r²SCANh+SOC gives zinc sulphide in P3m1, no. 156 a calculated E<sub>g</sub>^dir of 3.391 eV. In the lab, ZnS (F-43m) shows a band gap of 3.7 eV (295 K, optical transmission).